* KTlO in C2/m, +0.8% uniaxial strain along [100]: PET-OMat-S (machine-learned potential) atomic volume 25.1 Å³/atom [experimental value: unstrained KTlO (C2/m): volume = 23.41 Å³/atom (diffraction)]